Simulation summary

[PBEsol] B1 BaO, at 8 GPa (remark: without LO-TO splitting): highest zone-center phonon frequency = 126 cm-1; vs measured: BaO (Fm-3m) at ambient pressure: highest zone-centre phonon = 146 cm⁻¹ (infrared TO mode)
[HSE06] In3 Na1 P2 Te2 (space group P4̄m2) (remark: without LO-TO splitting): highest zone-center phonon frequency = 314 cm-1
[SevenNet-0+D3(BJ) (machine-learned potential)] LiTl4F5 (space group I4/m) (remark: without LO-TO splitting): highest zone-center phonon frequency = 478 cm-1
[PBEsol] Ge2 Ti2 V1 Zr1 (space group P4̄m2), -0.5% biaxial strain in the (001) plane (remark: without LO-TO splitting): highest zone-center phonon frequency = 324 cm-1
[LDA] Be5 Zn1 (space group F4̄3m) (remark: without LO-TO splitting): highest zone-center phonon frequency = 900 cm-1
[PBEsol] Al2 B6 N5 P3 (space group P3m1) (remark: without LO-TO splitting): highest zone-center phonon frequency = 1092 cm-1
[PBEsol] Pt2CuGa (space group P4/mmm) (remark: without LO-TO splitting): highest zone-center phonon frequency = 218 cm-1
[MACE-MPA-0 (machine-learned potential)] As4 Si1 Sn1 Zn2 (space group I4̄2m) (remark: without LO-TO splitting): highest zone-center phonon frequency = 366 cm-1
[r2SCAN] Ni3Ag3O4 (space group R-3m) (remark: without LO-TO splitting): highest zone-center phonon frequency = 669 cm-1
[PBEsol] Hf1 Nb1 Ta1 (space group Imma) (remark: without LO-TO splitting): highest zone-center phonon frequency = 274 cm-1
[PBEsol] Heusler Co2MnGa (space group Fm-3m), +1.6% uniaxial strain along [110] (remark: without LO-TO splitting): highest zone-center phonon frequency = 274 cm-1; vs measured: Co2MnGa (Fm-3m): highest zone-centre phonon = 260 cm⁻¹ (film, room-temperature infrared reflectance and transmittance)
[PBEsol] Mg1 O4 S1 (space group I4̄), -0.5% uniaxial strain along [001] (remark: without LO-TO splitting): highest zone-center phonon frequency = 1112 cm-1; vs measured: unstrained Mg1 O4 S1 (Pnma): highest zone-centre phonon = 1256 cm⁻¹ (powder, Raman spectroscopy)
[r2SCAN] La2 Ni1 Zn1 (space group Amm2), at 1.5 GPa (remark: without LO-TO splitting): highest zone-center phonon frequency = 178 cm-1
[r2SCAN+D3(BJ)] S7 Sn3 Te1 V1 (space group P3m1) (remark: without LO-TO splitting): highest zone-center phonon frequency = 369 cm-1
[HISS] O3 Rb2 Te1 (space group P321), +1.5% biaxial strain in the (0001) plane, other dimensions held (remark: without LO-TO splitting): highest zone-center phonon frequency = 821 cm-1
[BEEF-vdW] tetragonal PtS, +0.75% shear strain between [110] and [001] (remark: without LO-TO splitting): highest zone-center phonon frequency = 439 cm-1
[HSE06] Fe1 Pt1 Re1 (space group P3m1) (remark: not the ground state; doubtful; without LO-TO splitting): highest zone-center phonon frequency = 276 cm-1
[PET-OMat-S (machine-learned potential)] Au1 V8 (space group I4/mmm), +1% biaxial strain in the (001) plane (remark: without LO-TO splitting): highest zone-center phonon frequency = 313 cm-1
[PBEsol] Ga1 P2 Y1 (space group P4̄m2) (remark: without LO-TO splitting): highest zone-center phonon frequency = 335 cm-1
[r2SCAN] Sc2 Sn1 Te4 (space group Cmmm) (remark: without LO-TO splitting): highest zone-center phonon frequency = 214 cm-1
[MACE-MPA-0 (machine-learned potential)] Ag1 Ni1 Y2 (space group Amm2) (remark: without LO-TO splitting): highest zone-center phonon frequency = 167 cm-1
[r2SCAN] Ta5Ru (space group C2/m) (remark: without LO-TO splitting): highest zone-center phonon frequency = 206 cm-1
[PBEsol] C2 Ga1 Ni1 Ti4 (space group P6̄m2) (remark: without LO-TO splitting): highest zone-center phonon frequency = 636 cm-1
[HSE12] CaScCu2Ga2 (space group P-3m1) (remark: without LO-TO splitting): highest zone-center phonon frequency = 250 cm-1